Calculated properties

Calculations on Ta2O5 (Pmmn) with GGA-PBE yield an average volume per atom of 14 Å³/atom. In experiments on Ta2O5 (Pmmm), the volume is 12.73 Å³/atom (diffraction).